DFT results

Crystal & Symmetry & Case & Theory & Calculated lowest direct band-gap energy E$_{dir}$ [eV] & observed \\
\hline
zincblende GaAs(110) surface & - & 8.0 Å thick film & PBEsol+D3(BJ) & 1.220 & bulk GaAs (F-43m): band gap = 1.42 eV (300 K, bulk) \\
Mg4 S2 Se1 Te1(11$\bar{2}$0) surface & P3m1, trigonal & 4.2 Å thick film & HSE06 & 4.066 & - \\
MgO2 & R-3m & (11-20) surface, 7.9 Å film & HSE06@PBE & 4.242 & MgO2 (Pa-3): optical gap = 4.41 eV (nanostructure, UV-Vis absorption) \\
berndtite (SnS$_{2}$) & P$\bar{3}$m1, trigonal & nanosheet, 4-layer stack & HSE06@PBE & 2.491 & bulk SnS2 (CdI2 type (C6), P-3m1): smallest direct gap = 2.88 eV (direct transition, optical absorption) \\
Cd1 Mg1 Te2 & R3m, rhombohedral & - & PBEsol & 1.298 & - \\
LuScNi2Sb2 & R3m & (11-20) surface, 4.3 Å film & PBE & 0.325 & - \\
Br3 I5 Mg4 & Cm, monoclinic & nanosheet, 1 ML & LDA & 3.820 & - \\
Al2 As4 Ga3 Sb1(11$\bar{2}$0) surface & R3m, rhombohedral & 8.2 Å thick film & PBEsol & 1.188 & - \\
Mo2 Se1 Te3 & P2$_{1}$/m, monoclinic & - & HSEsol & 1.349 & - \\
GeSiO4 & P-421m & (001) surface, 11.1 Å film & optB88-vdW & 1.017 & - \\
wurtzite-derived MgGeN$_{2}$ & - & - & LDA & 2.821 & MgGeN2 (Pna21): band gap = 4.28 eV (film, optical transmittance) \\
Mg1 O2 Zn1(11$\bar{2}$0) surface & P3m1, trigonal & 4.9 Å thick film & PBEsol & 2.251 & Mg1 O2 Zn1 (alloy, P63mc): band gap = 4.5 eV (film) \\